Calculated properties

According to r2SCAN, Nb₃₁VGe₁₅B (Cm) has a volume of 16.8 Å³ per atom.
At the optB86b-vdW level, Nb₂SiSe₄Cl₃ (R3) shows a volume of 25.3 Å³ per atom.
According to r2SCAN, L12 YPt₃ (Pm-3m) has a volume of 17.2 Å³ per atom. As measured, it has a volume of 16.93 Å³/atom (diffraction).
At the r2SCAN+rVV10 level, the lithium tantalum copper phosphide Li₄TaCu₃P₄ (P-43m) shows a volume of 15.3 Å³ per atom.
According to r2SCAN, Ti₆Si₈SbSe (Imm2) has a volume of 15.5 Å³ per atom.
At the r2SCAN level, AgTaTeO₆ (P312) shows a volume of 13.8 Å³ per atom.
At the r2SCAN+rVV10 level, TlGa3(BO3)4 (P21/c) shows a volume of 9.2 Å³ per atom.
According to r2SCAN, Li₁₅Ni₂Co₁₅C₆₄O₆₄ (R3m) has a volume of 17.1 Å³ per atom.
According to r2SCAN, aluminum (Al) (Pm) (without spin polarization) has a volume of 17.9 Å³ per atom. In the lab, Al (Fm-3m) shows a volume of 16.41 Å³/atom (diffraction).
According to r2SCAN, the potassium manganese sulfide KMnS₂ (Pnma) has a volume of 23.1 Å³ per atom.
According to r2SCAN+rVV10, Rb2KVSe3S (Pnma) has a volume of 31.4 Å³ per atom.
At the r2SCAN level, the cerium nickel antimonide Ce₄NiSb₄ (I-42m) shows a volume of 30.5 Å³ per atom.
According to r2SCAN, Sc5Si4 (Pnma) has a volume of 19.0 Å³ per atom.
According to r2SCAN+rVV10, the Ba-Nb-Bi compound Ba₄NbBi₄ (P4₂/nmc) has a volume of 42.2 Å³ per atom.
According to r2SCAN, Cu₂Ga₂Al₄TeS₉ (P1) has a volume of 21.1 Å³ per atom.
At the r2SCAN level, the terbium osmium phosphide TbOs₂P (P2₁/c) (without spin polarization) shows a volume of 16.7 Å³ per atom.
According to r2SCAN, the strontium scandium germanide SrScGe (I4/mmm) has a volume of 27.4 Å³ per atom.
At the r2SCAN level, the strontium nickel oxide Sr₄Ni₃O₁₀ (Pbca) shows a volume of 12.2 Å³ per atom.
At the r2SCAN0 level, RbK₆Li₅Ba₅Zn₆GeF₃₆ (Cm) shows a volume of 13.3 Å³ per atom.
According to r2SCAN, the iron ruthenium germanide FeRuGe₃ (P-4c2) has a volume of 14.5 Å³ per atom.
At the r2SCAN+rVV10 level, the rubidium platinum selenide Rb₂PtSe₂ (Immm) shows a volume of 28.7 Å³ per atom.
At the r2SCAN level, Li₆Zn₃Ga₂WS₁₂ (P222) shows a volume of 20.4 Å³ per atom.
At the r2SCAN+rVV10 level, Cd₄AuAl(BF₄)₄F₁₂ (P-1) shows a volume of 11.9 Å³ per atom.
At the r2SCAN level, the cobalt tin antimonide Co₂SnSb (P-6m2) shows a volume of 17.2 Å³ per atom.
According to r2SCAN, the lithium nickel boride Li₂Ni₂B (P4/mbm) has a volume of 10.9 Å³ per atom.
At the r2SCAN+rVV10 level, Al₅As₃Se₃ (Cm) shows a volume of 23.7 Å³ per atom.
According to r2SCAN, the Mn-Fe-Co compound Mn₅Fe₂Co₁₂ (R3) has a volume of 11.6 Å³ per atom.
According to r2SCAN+rVV10, the silver niobium telluride Ag₃NbTe₄ (P-43m) has a volume of 31.9 Å³ per atom.
According to r2SCAN+rVV10, the niobium nickel telluride NbNi₂Te₃ (P2₁/m) has a volume of 22.8 Å³ per atom.
At the r2SCANh level, Ag24TeS7Br8 (P-1) (no spin) shows a volume of 23.1 Å³ per atom.
According to r2SCAN, Y3IrC (Cmcm) has a volume of 21.2 Å³ per atom.
According to r2SCAN, Cs2Ba4Sc20Hf2Ge6N17 (I4/mmm) has a volume of 17.8 Å³ per atom.